Computed values

Ag₂ZnBr₂Cl₂ in F-43m
functional: hybrid DFT (HSE06)
computed smallest direct band-gap energy Eg,dir: 3.00 eV

cesium yttrium copper selenide CsY₂CuSe₄ in Cmcm
functional: hybrid DFT (HSE06)
computed smallest direct band-gap energy Eg,dir: 1.97 eV
computed band gap including spin-orbit coupling: 1.78 eV
theoretical density: 5.22 g/cm^3
signed distance to the hull of all other phases (positive above): 10 meV per atom

cadmium gallium fluoride CdGaF₅ in C2/c
functional: HSEsol
computed smallest direct band-gap energy Eg,dir: 6.25 eV
computed band gap including spin-orbit coupling: 6.22 eV
theoretical density: 4.89 g/cm^3
signed distance to the hull of all other phases (positive above): 7 meV per atom

Cs₂K₃Li₃BaMgNi₂As₄S₄ in P-1
functional: r2SCANh
computed smallest direct band-gap energy Eg,dir: 1.40 eV
computed band gap including spin-orbit coupling: 1.32 eV
theoretical density: 3.66 g/cm^3
signed distance to the hull of all other phases (positive above): 36 meV per atom

1T-HfSe2 in P-3m1
functional: hybrid DFT (HSE06)
computed smallest direct band-gap energy Eg,dir: 2.27 eV
computed band gap including spin-orbit coupling: 1.00 eV
observed: smallest direct gap = 2.02 eV (1T, reflectivity), band gap = 1.31 eV (20 K, transmittance and thermoreflectance)

Li₂GdScNb₂₀O₃₂ in P1
functional: hybrid DFT (HSE06)
computed smallest direct band-gap energy Eg,dir: 1.19 eV

CuMgHfNb₇O₂₁ in P1
functional: DFT (r2SCAN)
computed smallest direct band-gap energy Eg,dir: 1.18 eV

W2O3(BO3)2 in R-3c
functional: hybrid DFT (HSE06)
computed smallest direct band-gap energy Eg,dir: 3.35 eV

yttrium beryllium telluride Y₂BeTe₄ in Pnma
functional: hybrid DFT (HSE06)
computed smallest direct band-gap energy Eg,dir: 1.87 eV

GeWO₅ in P4/n
functional: hybrid DFT (HSE06)
computed smallest direct band-gap energy Eg,dir: 5.06 eV

potassium tantalum niobium telluride K₂TaNbTe₄ in P-6m2
functional: hybrid DFT (HSE06)
computed smallest direct band-gap energy Eg,dir: 0.91 eV
computed band gap including spin-orbit coupling: 0.63 eV

strontium hafnium nitride SrHfN₂ in P4/nmm
functional: hybrid DFT (HSE06)
computed smallest direct band-gap energy Eg,dir: 2.59 eV
computed band gap including spin-orbit coupling: 2.51 eV